Calculated properties

formula & space group & system & method & average volume per atom [A^3/atom] & experiment \\
\hline
AgPtZr$_{4}$ & P4/mmm & - & r²SCAN & 21 & - \\
HgSe$_{2}$Te$_{3}$Zn$_{4}$ & R3m & - & Hartree-Fock & 30 & - \\
Al$_{2}$As$_{5}$Ga$_{2}$In & I$\bar{4}$m2 & +1.5% uniaxial strain along [110] & HSE06 & 24 & - \\
BLaNNi & P4/nmm & - & r²SCAN & 13 & volume = 13.29 Å³/atom (diffraction) \\
AlZn$_{3}$ & R$\bar{3}$m & -3% biaxial strain in the (0001) plane & r2SCAN-L & 15 & - \\
Al$_{2}$As$_{2}$In$_{3}$N$_{3}$ & R3m & - & r²SCAN & 18 & - \\
ceria (CeO2) & Fm-3m & - & optB86b-vdW+U & 14 & volume = 13.18 Å³/atom (298 K, diffraction) \\
CuMnO$_{6}$Sr$_{4}$ & C2/m & - & HSE06 & 15 & - \\
Cd$_{3}$HgPt$_{4}$ & I4/mmm & - & HSE12 & 17 & - \\
MgZnPb2Br8 & C2/m & - & optB88-vdW & 30 & - \\
Ge$_{4}$P$_{4}$Ru & P1 & -3% biaxial strain in the (001) plane & vdW-DF3-opt2 & 17 & - \\
Au$_{3}$Ba$_{2}$Ga & Pmm2 & - & OFR2 & 27 & - \\
CHfNV & I4$_{1}$md & - & SevenNet-l3i5 (machine-learned potential) & 11 & - \\
SbScSe$_{3}$ & P2$_{1}$/m & - & PBEsol & 26 & - \\
CaO$_{6}$Ru$_{2}$ & P$\bar{3}$1m & - & SevenNet-l3i5 (machine-learned potential) & 13 & - \\
LaY & P$\bar{6}$m2 & - & PBEsol & 33 & - \\
Hg$_{8}$SSe$_{7}$ & P3m1 & - & r²SCAN & 29 & - \\
Fe$_{3}$Ga & Immm & +2% uniaxial strain along [010] & LDA & 11 & unstrained Fe3Ga (Pm-3m): volume = 12.45 Å³/atom (diffraction) \\
marcasite-type ruthenium dinitride & - & at 3 GPa & r2SCAN-L & 9 & - \\
Ca3Sn2PbTe6 & C2/m & +0.5% biaxial strain in the (001) plane & r²SCAN & 33 & - \\
Ag$_{2}$LaPt$_{2}$ & Fmmm & - & HSE06 & 21 & - \\
Ga$_{3}$La$_{2}$Y & P4/mmm & - & MACE-MPA-0 (machine-learned potential) & 25 & - \\
Au$_{2}$Pd$_{2}$Zn & I4/mmm & - & PBEsol & 15 & - \\
CdMg$_{2}$O$_{4}$Zn & Cm & - & r2SCAN+D3(BJ)-ATM & 13 & - \\
AlGaN$_{2}$ & Pmmn & at 2 GPa & r²SCAN & 9 & - \\
Ga$_{3}$Ge$_{2}$ZnZr$_{3}$ & P$\bar{6}$2m & - & AM05 & 17 & - \\
CNbTa & P2$_{1}$/m & - & PBEsol & 14 & - \\
S$_{5}$Se$_{5}$Sn$_{2}$Ti$_{3}$ & P3m1 & - & HSE06+D3(BJ) & 21 & - \\
InN$_{4}$ScY$_{2}$ & Pmmm & - & LDA & 13 & - \\
Au$_{2}$Pd$_{3}$Zr & Cmmm & - & SevenNet-l3i5 (machine-learned potential) & 17 & - \\
HfIr2Ga & I4/mmm & -0.8% biaxial strain in the (001) plane & r2SCAN+D3(BJ) & 15 & - \\
PdTi$_{5}$ & Cmmm & +1% uniaxial strain along [100] & PBEsol & 16 & - \\